Sr2MgS3 (P-3m1) by DFT-LDA → calculated VBM–CBM gap 2.2 eV
ZnAlSbS (R3m) by DFT-LDA → calculated VBM–CBM gap 0.0 eV
Ca₃HfGeO₇ (#107), on the lattice of Sr3HfGeO7 by SCAN → calculated VBM–CBM gap 2.8 eV
Hg3Zn4Te7 (R3m), -3% biaxial strain in the (0001) plane by GW (G0W0 from r2SCAN) → calculated VBM–CBM gap 0.7 eV
Pb₂CdSnTe₄ (#160), at 2 GPa by HLE17 → calculated VBM–CBM gap 0.6 eV
CrGaB₂O₆ (#148) by GGA-PBEsol → calculated VBM–CBM gap 2.1 eV
C₆H₂₀Cl₂N₂O₁₀ (#15) by PBE0-1/3 → calculated VBM–CBM gap 9.3 eV
TiV5C4 (P4/m) by HSE → calculated VBM–CBM gap 0.0 eV
Mg₂PbZn₂Te₅ (#160) by r2SCAN0 → calculated VBM–CBM gap 2.3 eV
TiSn₃SSe₇ (#156), +1.5% biaxial strain in the (0001) plane by PBEsol0 → calculated VBM–CBM gap 1.5 eV
Sc2InGaN4 (Ima2), at 7.5 GPa by OFR2 → calculated VBM–CBM gap 2.0 eV
Rb₂HgSnSe₄ (#121) by HSE → calculated VBM–CBM gap 2.4 eV
Pb₃SeTe₂ (#139), at 3 GPa by r²SCAN → calculated VBM–CBM gap 0.6 eV
FeIrO₄ (#109) by vdW-DF → calculated VBM–CBM gap 0.0 eV
Ba₂IrO₄ (#139), +1% biaxial strain in the (001) plane by DFT-LDA → calculated VBM–CBM gap 0.0 eV; vs experimental value: Ba2IrO4 (I4/mmm): band gap 0.11 eV (film, 295 K, optical absorption edge)
In₄Co (#72) by r²SCAN → calculated VBM–CBM gap 0.0 eV
NiPd₂Sn₄ (#8) by HSE → calculated VBM–CBM gap 0.0 eV
Rb₄CdAs₂ (#166), on the lattice of K4CdAs2 by evGW@r2SCAN → calculated VBM–CBM gap 1.9 eV
Mg₂Cd₃ZnO₆ (#10), -1.5% uniaxial strain along [010], other dimensions held by GGA-PBEsol → calculated VBM–CBM gap 0.2 eV
AgZn2GaS2Se2 (Cm) by HSE → calculated VBM–CBM gap 1.4 eV
ZnGaAlS₄ (#82) by GGA-PBEsol → calculated VBM–CBM gap 2.8 eV
Ru2BiO6 (P-31m), +3% biaxial strain in the (0001) plane, other dimensions held by OFR2 → calculated VBM–CBM gap 0.0 eV
NbIr₂Al₃ (#123) by r²SCAN → calculated VBM–CBM gap 0.0 eV
Ir3AgCu4 (Pmm2) by HSE → calculated VBM–CBM gap 0.0 eV